DFT results

formula, symmetry, system, method, K0 [GPa], expt.
InPd6Mg, "P4/mmm, no. 123", -, HSE06, 141, -
CrZr2Hf2N5, "Immm, no. 71", magnetic ordering: ferromagnetic, PBEsol, 263, -
Cd3Bi2S2Cl8, C2/m, -, SevenNet-l3i5+D3(BJ) (machine-learned potential), 32, -
Pd18Ta2InCd3, "I4mm, no. 107", -, PET-OMAD-S (machine-learned potential), 169, -
C5Cl2BrI2N, "P21/c, no. 14", -, HSE06+D3(BJ), 11, -
pyrite-type iridium diselenide, -, -, r2SCAN, 147, -
Zn2Hg4MgTe7, "Imm2, no. 44", -, MACE-MPA-0 (machine-learned potential), 37, -
Bi2Sr3Se4Te2, "R-3m, no. 166", -, HSE06+D3(BJ), 46, -
Ruddlesden-Popper Sr2TiO4, I4/mmm, -, PBEsol, 138, -
TaLaSr2O6, "R-3, no. 148", -, r2SCAN, 131, -
SnAl2MgO6, "P-3m1, no. 164", -, r2SCAN+D3(BJ), 95, -
Pd8PtCo2, "C2/m, no. 12", -, EAM (force field), 199, -
HgCdMgS3, "C222, no. 21", -, PET-OMat-S (machine-learned potential), 53, -
Ti2FeSi2, "P4/mbm, no. 127", -, PET-OMat-S (machine-learned potential), 150, -
BaNbO3, Pm-3m, at 12 GPa, r2SCAN, 237, -
MgCdSeTe, R3m, -, PBEsol, 43, -
ordered Ti0.75Hf0.25Mn, "Fmmm, no. 69", -, SevenNet-0 (machine-learned potential), 174, -
PbCd3Sn4Se2Te6, "Pm, no. 6", -, PET-OMAD-S (machine-learned potential), 48, -
AgTa2, "Fmmm, no. 69", at the lattice parameters of Ta2Zn, PBEsol, 221, -
KHF2 (potassium hydrogen fluoride), "R-3m, no. 166", -, PBEsol, 24, KHF2 (I4/mcm): bulk modulus 25.1 GPa (powder)
MoTaN2, "Pmma, no. 51", -, PBEsol, 367, -
Al6Cu3Rh, "P3m1, no. 156", -, PET-OMat-S (machine-learned potential), 111, -
NiFe8Pt, Cmmm, -, PET-OMat-S (machine-learned potential), 164, -
ordered Ga0.2Al0.8N, "I4/m, no. 87", -, PET-MAD-S 1.6 (machine-learned potential), 253, -
CdTe (cadmium telluride), "Pnma, no. 62", -, optB88-vdW, 20, "CdTe (zincblende, F-43m): bulk modulus 42 GPa"
As4SeO7, "P-1, no. 2", -, MACE-MPA-0+D3(BJ) (machine-learned potential), 23, -
PdCo4, "R-3m, no. 166", -, EAM (force field), 178, -
Ti7As, "I4/mmm, no. 139", -, PET-MAD-S 1.6 (machine-learned potential), 98, -
ordered Nb0.75Ta0.25Ru, "P4/mmm, no. 123", -, HSE06, 255, -
MgZrN2, I41/amd, -, LDA, 209, -
HfNbAg, I4mm, -, r2SCAN, 131, -
IrNb, "Pnma, no. 62", -, PET-OMat-S (machine-learned potential), 239, "IrNb (CuAu type, P4/mmm): bulk modulus 301 GPa"